First-principles data

Cs2V2Br5Cl [Amm2]; PET-OMat-S (machine-learned potential) (remark: not the ground state); formation enthalpy -1.45 eV per atom
Hf5Mo [Cmmm]; HSE06; density of states within about 0.4 eV of the Fermi energy 0.725 states/eV per atom
K2Zn2AsSb [P-6m2]; PBEsol; bulk modulus B 30 GPa
BeAg2HfTe3Se [P1]; PET-OMAD-S (machine-learned potential); lowest ω_opt(Γ) (< 0 if imaginary) 26.85 cm⁻¹
Ca2MgY3Te3Se3 [Cm]; HSE06; density of states within about 0.4 eV of the Fermi energy 0.370 states/eV per atom; energy of mixing ΔE_mix (reference states: CaYTeSe and MgYTeSe, both in space group R3m) 8.812 meV per atom
Rb4AlGa3Si2Ge2 [Imm2], uniaxial ε_[001] = +2.4%, ε_⊥ = 0; r²SCAN; lowest ω_opt(Γ) (< 0 if imaginary) 45.45 cm⁻¹
BaCaAg2Te2F2 [P4mm], using the BaSrAg2Te2F2 cell parameters; r2SCANh; calculated band gap 2.23 eV
BaYCuSe3 [Cmcm], -1% biaxial strain parallel to (001); r²SCAN; longest Se–neighbour distance in the first coordination sphere 2.834 Å; out-of-plane strain normal to (001) 0.497 %
B2 ruthenium aluminide, -1.5% biaxial strain parallel to (110); vdW-DF3-opt2; lowest ω_opt(Γ) (< 0 if imaginary) 307.9 cm⁻¹
FrGaO2 [I-42d]; r²SCAN; static dielectric constant 13.1
SrCdSi [P63/mmc]; BEEF-vdW; formation enthalpy -0.33 eV per atom
GaAl2NAs2 [Imm2]; r²SCAN; formation enthalpy -0.60 eV per atom
SrPbSSe [R3m]; PBEsol; lowest ω_opt(Γ) (< 0 if imaginary) 58.84 cm⁻¹; direction-averaged optical dielectric constant 8.030; directionally averaged lattice thermal conductivity κ_L at room temperature 1.736 W/m-K; basal-plane (⊥ c) lattice thermal conductivity at room temperature 1.713 W/m-K; κ_ph ∥ c at room temperature 1.783 W/m-K; lattice thermal conductivity (κ_xx + κ_yy + κ_zz)/3 at room temperature with one isotope per element 1.743 W/m-K
MgSc2HfO6 [R3]; PBEsol (remark: without LO-TO splitting); top zone-centre optical mode 663 cm⁻¹
Hg2Tl4Cl3F [C222]; r²SCAN; density ρ 6.758 g/cm³; average nearest-neighbor distance 2.982 Å; unit cell dimension a 7.081 Å; b 13.20 Å; length of lattice vector c 7.064 Å; average distance d_avg from F to the 4 nearest atoms 2.634 Å
Pt3Ag2Cu [P-3m1], under uniaxial strain of -2% in the [11-20] direction; PBEsol (remark: without LO-TO splitting); top zone-centre optical mode 242 cm⁻¹
Ti2TaGe [Fm-3m]; MACE-MPA-0 (machine-learned potential); polycrystalline P-wave velocity 5.307 km s⁻¹; polycrystalline shear wave velocity 2.403 km s⁻¹; Debye temperature from elastic constants 323.2 K
Ca2LaTaO6 [R-3]; HSE06; calculated E_g^dir 5.600 eV
KTaAs2 [I-42d]; PBEsol+SOC (remark: doubtful: it includes the strain energy of another functional's geometry); formation enthalpy -0.09 eV per atom
omega-Nb [P6/mmm], +3% uniaxial strain along [1-100], other dimensions held; r²SCAN; average nearest-neighbor distance 2.666 Å; shortest Nb–X distance (X in the first shell) 2.666 Å; longest Nb–neighbour distance in the first coordination sphere 3.197 Å
NiAu2In4 [R-3m]; PBEsol; density of states within about 0.2 eV of the Fermi energy 0.412 states/eV per atom
AlN [P42/mnm], +3% uniaxial strain along [110]; MEAM (force field); mean atomic volume 11.0 Å^3/atom; vs lab value: unstrained AlN (P63mc): volume 10.43 Å³/atom (diffraction)
V2MoMn [F-43m]; mBEEF; calculated band gap 0.00 eV
brookite titania [Pbca]; WC; calculated band gap 2.32 eV; vs lab value: band gap 3.2 eV (brookite)
Fe2As2O7 [C2/m]; r²SCAN (remark: doubtful: it relaxed to a cell whose proportions differ from the given one's by over 8%); calculated band gap 0.05 eV
LaYLuF3Br6 [Cm]; LDA; calculated band gap 3.49 eV
V4CN3 [P2/m]; MACE-MPA-0 (machine-learned potential); formation enthalpy -0.86 eV per atom
Cs3RbTeHI [I4mm]; PET-MAD-S 1.6+D3(BJ) (machine-learned potential); Hill shear modulus 6.40 GPa; VRH Young's modulus 16.26 GPa; C11 21.07 GPa; C12 4.42 GPa; C13 7.66 GPa; C33 26.10 GPa
Ni3Sn [I4/mmm]; PET-MAD-S 1.6 (machine-learned potential); lowest ω_opt(Γ) (< 0 if imaginary) 151.2 cm⁻¹
Ti3Pt3Ge2Pb [I-4m2]; TASK (remark: doubtful); average electron effective mass 0.70 m₀
NbSnS2Se2 [P-3m1], -2.4% biaxial strain parallel to (0001); optB88-vdW; calculated band gap 0.00 eV
LiSr4B3N6 [Im-3m]; r2SCAN0; mean atomic volume 14.7 Å^3/atom; vs lab value: volume 14.80 Å³/atom (diffraction)